[GGA-PBE] pyrite-type PtBi2: cell volume per atom = 26.5 Å³/atom; vs measured: volume = 25.08 Å³/atom (diffraction)
[GGA-PBE] V2ZnAl in P4/mmm, (110) surface, 5.5 Å thick: density of states N(E) averaged over approximately E_F ± 0.2 eV = 1.114 states/eV per atom
[r²SCAN] Cd2SeS in P-4m2: directional harmonic mean hole mass ⟨1/m_h*⟩⁻¹ = 0.297 m_0, arithmetic mean of the Voigt and Reuss shear moduli = 16.12 GPa, Young's modulus (Voigt–Reuss–Hill average) = 44.17 GPa, energy relative to the composition-weighted average of CdSe and CdS in their F-43m forms = 5.688 meV per atom, polycrystalline Poisson's ratio ν (Hill average) = 0.370, longitudinal wave speed c_L in a polycrystal = 3.900 km s⁻¹
[PBE+D3(BJ)] beta-Si3N4 in P6_3/m, (0001) surface, 7.3 Å thick: electron affinity χ = 3.90 eV; vs measured: Si3N4 (amorphous): electron affinity = 2.1 eV
[PET-OMAD-S+D3(BJ) (machine-learned potential)] ZrPtS2Se2 in Pm (remark: without LO-TO splitting): ω_max(Γ) = 346 cm-1
[r²SCAN] VSi2 in P3_112, neutral v_Si center, 27-atom simulation cell: avg. 1NN radial relaxation around the defect (+ outward, − inward) = -0.027 Å, greatest distance moved by any host atom = 0.153 Å
[GGA-PBEsol] NbPt2Al3 in Pmc2_1, (110) surface, 11.2 Å thick: density of states N(E) averaged over approximately E_F ± 0.2 eV = 0.561 states/eV per atom
[GGA-PBEsol] Hg2SSe in P3m1 (remark: without LO-TO splitting): ω_max(Γ) = 243 cm-1
[GGA-PBE] IrCu5 in C2/m, (100) surface, 6.3 Å thick: E_vac − E_F = 5.07 eV
[GGA-PBEsol] NaBeAs in P6_3/mmc, Fe_Be center, substitution level 1/8 (remark: doubtful: it includes the strain energy of another functional's geometry): ΔE_sub = 1.87 eV
[PBE+D3(BJ)] rocksalt MgO, (001) surface, 8.5 Å thick (remark: doubtful: it includes the strain energy of another functional's geometry): surface energy per unit area = 1.38 J m-2; vs measured: surface energy = 1.2 J/m² ((001) face, extrapolated to 0 K, cleavage or contact angle)
[r²SCAN] TiNb2MoN4 in P-6m2, (11-20) surface, 7.3 Å thick: E_vac − E_F = 3.63 eV
[r2SCAN+D3(BJ)] CdZnTe2 in P3m1, (11-20) surface, 13.3 Å thick: theoretical minimum direct energy gap = 1.936 eV
[GGA-PBEsol] SnTe2 in Pa-3, As_Te center, substitution level 1/16: density of states N(E) averaged over approximately E_F ± 0.4 eV = 0.306 states/eV per atom
[PET-OMat-S (machine-learned potential)] Fe2Pt3Co3 in P-4m2, neutral Fe-on-Co antisite (next to 4 Co, 4 Fe and 4 Pt), 32-atom cell, from the pure elements: E_f = 0.04 eV
[HSE06@PBE] wurtzite GaP in P6_3mc, (11-20) surface, 3.8 Å thick: theoretical E_gap = 2.74 eV; vs measured: GaP (P63mc): band gap = 2.19 eV (nanostructure, film, 10 K, photoluminescence excitation)